Calculated properties

DFT-PBEsol gives Y6Al2O in Fm-3m, #225 a ρ(300 K) of 41 micro-ohm cm.
DFT-r2SCAN gives Nb2Ta2CN3 in P3m1, #156 (on the lattice of Nb2Mo2CN3) a ρ(300 K) of 63 micro-ohm cm.
DFT-r2SCAN gives TaRuCu2 in I4/mmm a ρ(300 K) of 20 micro-ohm cm.
DFT-PBEsol gives Ti7VC4 in R3m, #160 (remark: doubtful) a ρ(300 K) of 59 micro-ohm cm.
DFT-r2SCAN predicts that SrCuIn3 in I4mm, #107 has a ρ(300 K) of 12 micro-ohm cm.
DFT-r2SCAN gives LaCu4In in Cmmm a ρ(300 K) of 21 micro-ohm cm.
DFT-PBEsol predicts that ordered Zr0.75Hf0.25N in Pmm2, #25 has a ρ(300 K) of 15 micro-ohm cm.
DFT-r2SCAN gives ScHf2N2 in Immm a ρ(300 K) of 34 micro-ohm cm.
DFT-r2SCAN gives Hf2Ti3Rh in R-3m (remark: doubtful) a ρ(300 K) of 105 micro-ohm cm.
DFT-r2SCAN predicts that Mg4PdAg2 in R-3m has a ρ(300 K) of 7 micro-ohm cm.
DFT-PBEsol gives TiNiCuAl in P63mc a ρ(300 K) of 53 micro-ohm cm.
DFT-PBEsol gives Pd2GeSb in Pmc21, #26 (on the lattice of Rh2GeSb) a ρ(300 K) of 24 micro-ohm cm.
DFT-PBEsol gives BaPtGa in P63/mmc, #194 a ρ(300 K) of 32 micro-ohm cm.
DFT-r2SCAN predicts that MgTi2C in R3m, #160 has a ρ(300 K) of 23 micro-ohm cm.
DFT-r2SCAN gives MoB3 in R-3m, #166 a ρ(300 K) of 20 micro-ohm cm.
DFT-r2SCAN gives CaRu2GeP in I4mm, #107 a ρ(300 K) of 27 micro-ohm cm.
DFT-PBEsol predicts that W2IrCo in P4/mmm, #123 (on the lattice of W2IrRh) has a ρ(300 K) of 13 micro-ohm cm.
DFT-PBEsol gives ordered Ba0.5Sr0.5Mg2 in Imm2, #44 a ρ(300 K) of 43 micro-ohm cm.
DFT-r2SCAN gives Sc2Pd3Sn2 in R3m a ρ(300 K) of 65 micro-ohm cm.
DFT-r2SCAN predicts that Mg2RhAl3 in P63/mmc, #194 has a ρ(300 K) of 19 micro-ohm cm.
DFT-PBEsol predicts that W2NbAl in P42/mmc, #131 has a ρ(300 K) of 52 micro-ohm cm.
DFT-PBEsol gives Mg6Ag2Pd in P-3m1 a ρ(300 K) of 6 micro-ohm cm.
DFT-PBEsol gives ZrTi2TaGe2 in P4mm a ρ(300 K) of 32 micro-ohm cm.
DFT-r2SCAN predicts that TaW2VP4 in P-6m2, #187 has a ρ(300 K) of 18 micro-ohm cm.
DFT-PBEsol gives Ti2TaGe in Fm-3m, #225 a ρ(300 K) of 33 micro-ohm cm.
DFT-r2SCAN predicts that SrNiCuGa in R3m, #160 has a ρ(300 K) of 12 micro-ohm cm.
DFT-PBEsol gives Ca2PtAu3 in R-3m a ρ(300 K) of 19 micro-ohm cm.
DFT-r2SCAN gives TaRuAl in I4mm, #107 a ρ(300 K) of 29 micro-ohm cm.
DFT-r2SCAN gives LuPd2Sn in Fm-3m (+2.25% shear strain between [001] and [110]) a ρ(300 K) of 43 micro-ohm cm. As measured, unstrained LuPd2Sn (Fm-3m) has a resistivity of 64.4 μΩ cm (polycrystal, 300 K, ac van der Pauw four-probe).
DFT-r2SCAN gives C54 TiSi2 in Fddd, #70 (-1% biaxial strain in the (010) plane) a ρ(300 K) of 11 micro-ohm cm. In the lab, unstrained TiSi2 (C54, Fddd) shows a resistivity of 15 μΩ cm.
DFT-PBEsol gives ZrVN2 in P-6 a ρ(300 K) of 84 micro-ohm cm.
DFT-PBEsol predicts that ZrTiAg2Si4 in P4mm, #99 has a ρ(300 K) of 36 micro-ohm cm.